Calculated properties

Calculations on a (110)-oriented surface of Ba3Ga4Si2 [C2/m] (12.1 Å thick film) with HSE06 yield a work function of 3.13 eV. Calculations on a (001)-oriented surface of MgCo4Sn6 [I-42m] (4.7 Å thick film) with LDA yield a work function of 4.65 eV. With rVV10, we obtain for a (001)-oriented surface of SnGe2 [Cmcm] (hydrogen-terminated film, 10.3 Å thick) a work function of 4.14 eV. Calculations on a (101)-oriented surface of BaCaPt [P4/nmm] (12.2 Å thick film) with r²SCAN yield a work function of 2.93 eV. With LDA, we obtain for a sheet of ZrTiS2Se2 [P2/m] (1 layer) a work function of 5.74 eV. With PBEsol, we obtain for a (110)-oriented surface of Zr3Mn2Zn [P4/mmm] (9.0 Å thick film) a work function of 4.15 eV. Calculations on a (10-10)-oriented surface of Au2SnSb [R-3m] (11.7 Å thick film) with r²SCAN yield a work function of 4.57 eV. With r2SCAN+SOC, we obtain for a (101)-oriented surface of CaTaGe [P4/nmm] (7.2 Å thick film) a work function of 2.34 eV. Calculations on a (11-20)-oriented surface of Ti4CP2N [P-3m1] (4.7 Å thick film) with LDA yield a work function of 4.11 eV. Calculations on a (110)-oriented surface of BaLa8Ir4 [C2/m] (8.2 Å thick film) with vdW-DF2 yield a work function of 1.96 eV. Calculations on a (110)-oriented surface of VIr8 [I4/mmm] (11.4 Å thick film) with HSE06 yield a work function of 5.32 eV. Calculations on the (10-10) surface of EuCdSn [P63mc] (16.9 Å film) with HISS yield a work function of 4.57 eV. With GAM, we obtain for a (010)-cut slab of Ba4Ag2N (ca. 12 Å thick, in the ordered crystal's own setting) a work function of 2.31 eV. With WC, we obtain for a (010)-oriented surface of La6CO5 [C2/m] (5.5 Å thick film) a work function of 1.04 eV. Calculations on the (100) surface of VIr8Ni2 [C2/m] (13.0 Å film) with PBEsol yield a work function of 4.92 eV. Calculations on a (11-20)-oriented surface of InSnSb [P3m1] (8.6 Å thick film) with r²SCAN yield a work function of 4.26 eV. Experiment gives CrB (Cmcm) a work function of 3.03 eV (298 K). Calculations on a (100)-oriented surface of orthorhombic CrB (4.3 Å thick film) with r²SCAN yield a work function of 4.50 eV. With r2SCAN+SOC, we obtain for a (110)-oriented surface of Nb5Ru3 [P4/mmm] (9.0 Å thick film) a work function of 4.21 eV. Calculations on a (100)-oriented surface of AuSnBi2 [Pmmn] (3.9 Å thick film) with PBEsol+D3(BJ) yield a work function of 4.24 eV. With v2-sregTM, we obtain for a (001)-cut slab of YSc2Te4 (ca. 13 Å thick, in the ordered crystal's own setting) a work function of 4.79 eV. Measurements on TaSe2 (P63/mmc) find a work function of 5.5 eV (film, 4 layers, in-situ ultraviolet photoemission). With LDA, we obtain for a freestanding sheet of 4H(a)-TaSe2 (3L) (remark: doubtful: the cells may differ in a second way, such as a distortion that only some of them made, so their differences needn't come from the stated change) a work function of 5.83 eV. Calculations on a (100)-oriented surface of La2Cr2CSi2 [I4/mmm] (7.9 Å thick film) with PBEsol yield a work function of 3.00 eV. Calculations on a (100)-oriented surface of AuCu5 [Cmmm] (7.3 Å thick film) with r2SCAN+SOC (remark: doubtful: the k-mesh, or the interpolation on it, may be too coarse) yield a work function of 4.66 eV. With HSE06, we obtain for a (0001)-oriented surface of Fe4CoAl2 [R-3m] (11.5 Å thick film) (remark: doubtful) a work function of 3.95 eV.